First-principles data

| compound | space group | system | method | remark | result | measured |
|---|---|---|---|---|---|---|
| Ti2Ru3In | P4/mmm | - | r2SCAN | - | mean atomic volume 15.1 Å³ per atom | - |
| Ta4ZnAlN2 | P-6m2 | - | HSE06 | - | mean density of states in a window of roughly ±0.2 eV centred on E_F 0.303 states/eV per atom | - |
| Y2CoRu3P4 | C222, no. 21 | +1% (001) biaxial strain | PBEsol | - | mean atomic volume 15.0 Å³ per atom | - |
| wurtzite CdS | P63mc | - | LDA | - | mean atomic volume 24.4 Å³ per atom | volume 25.12 Å³/atom (diffraction) |
| Ti3S3Se2Te | R3 | - | rVV10 | - | formation enthalpy -1.20 eV per atom | - |
| BaZn2BiP | F222, no. 22 | - | HSEsol | - | mean density of states in a window of roughly ±0.4 eV centred on E_F 0.213 states/eV per atom; mixing energy relative to BaZn2Bi2 and BaZn2P2 in the I4/mmm structure 85.58 meV per atom | - |
| InPSSe3 | P1, no. 1 | - | PBEsol | without LO-TO splitting | highest optical phonon frequency at Γ 507 cm-1 | - |
| LuTl2InCl6 | R3, no. 146 | - | DD-PBE0 | - | calculated energy gap 5.13 eV | - |
| Al5AsSb4 | I-4, no. 82 | 1.5 GPa | PET-OMat-S+D3(BJ) (machine-learned potential) | - | direction-averaged lattice contribution to the thermal conductivity at 300 K 27.82 W m-1 K-1; κ_L (⊥ c, 300 K) 28.34 W m-1 K-1; lattice thermal conductivity κ_L along c at 300 K 26.78 W m-1 K-1; average κ_L at 300 K (isotopically pure) 28.26 W m-1 K-1 | - |
| Sc3HfNb2P6 | C2/m, no. 12 | - | HSE06 | - | mean density of states in a window of roughly ±0.4 eV centred on E_F 0.284 states/eV per atom | - |
| Rb2NaZnF6 | Fm-3m, no. 225 | - | SevenNet-0 (machine-learned potential) | - | formation enthalpy -2.41 eV per atom | - |
| Cs3KRb2Au3Br3 | Cm | on the lattice of Cs3KRb2Au3Cl3 | LDA | - | calculated minimum direct energy gap 2.706 eV | - |
| SiGeO4 | I-4m2, no. 119 | - | HSE06 | - | calculated minimum direct energy gap 6.370 eV | - |
| Hf4SiC2S | P-6m2, no. 187 | - | HSE06 | - | calculated energy gap 0.00 eV | - |
| LiCuSe | F-43m | - | SG4 | - | bulk elastic modulus 65 GPa | - |
| CaLa2Zn | P4mm, no. 99 | - | r2SCAN | - | mean atomic volume 32.1 Å³ per atom | - |